Computed values

At the PBEsol level, CaCoNiP2 in I-4m2, No. 119 shows a net moment of 0.13 μB/atom. At the MACE-MPA-0 (machine-learned potential) level, Cd2InGaO5 in P63/mmc, No. 194 ((10-10) biaxial strain, ε = +0.8%) shows a volume of 14.2 Å³/atom. According to LDA (VWN), Ti2CrPt in Fm-3m, No. 225 (keeping the Ti2MoPt lattice) has a net moment of 0.00 μB/atom. At the LDA level, CdPbSeTe in P3m1 shows a theoretical smallest direct gap of 0.978 eV. At the rev-vdW-DF2 level, MoReSe4 in P-6m2 shows a density of states within about 0.2 eV of the Fermi level of 0.595 states/eV per atom and a spin polarisation near the Fermi level of 9.29 %. At the PET-OMat-S (machine-learned potential) level, ordered GaP0.2As0.8 in R3m, No. 160 shows an elastic Debye temperature of 331.3 K. According to PBE, WMo6CrN8 in Pm (-1% biaxial strain in the (001) plane) has a density of states within about 0.4 eV of the Fermi level of 0.448 states/eV per atom. At the PBE+D3(BJ) level, ordered MoS1.5Te0.5 in P3m1, No. 156 shows a volume of 18.8 Å³/atom. According to PBE, AlGa3O6 in R3 has a theoretical band gap of 3.30 eV. When Al0.5Ga1.5O3 (alloy, monoclinic beta, C2/m) is measured, the band gap is 5.15 eV (film, XPS energy loss onset). At the PET-MAD-S 1.6+D3(BJ) (machine-learned potential) level, Ba3ZrTi2O9 in P-3m1, No. 164 (+3% shear, axes [0001] and [1-100]) shows an energy relative to the unstrained cell of 4.086 meV/atom and a shear stress of 3.317 GPa. According to PET-OMat-S (machine-learned potential), rocksalt gadolinium nitride ((110) biaxial strain, ε = -1%) (remark: without LO-TO splitting) has a top optical phonon of 126 cm-1. According to PET-OMat-S (machine-learned potential), RuPtPd2Si4 in Pm, No. 6 has a volume of 14.8 Å³/atom.